DFT results

compound & symmetry & system & theory & result & lab value \\
\hline
LaYIn2O6 & P4/mmm & - & MACE-MPA-0 (machine-learned potential) & E_f -2.20 eV atom⁻¹ & - \\
Cs2SnBr4I2 & I4/mmm & using the Cs2SnCl4I2 cell parameters & GGA-PBEsol & B0 20 GPa & - \\
AuCuSb & F-43m & - & optB88-vdW & E_f 0.20 eV atom⁻¹ & - \\
β-V2O5 & - & -1% (001) biaxial strain & r2SCAN+D3(BJ) & atomic volume 11.1 A^3/atom & unstrained V2O5 (Pmmn): volume = 12.65 Å³/atom (diffraction) \\
Co5PbGe & P4/mmm & - & MACE-MPA-0 (machine-learned potential) & E_f 0.32 eV atom⁻¹ & - \\
Mg4Pb & P-3m1 & - & r2SCAN-L & density of states within about 0.2 eV of the Fermi energy 0.379 states/eV per atom & - \\
Ru2TaVO8 & Imm2 & -1.2% biaxial strain in the (010) plane & r²SCAN & atomic volume 10.4 A^3/atom & - \\
CsBiCl6 & R-3m & - & MS2 & calculated minimum vertical band gap 1.276 eV & - \\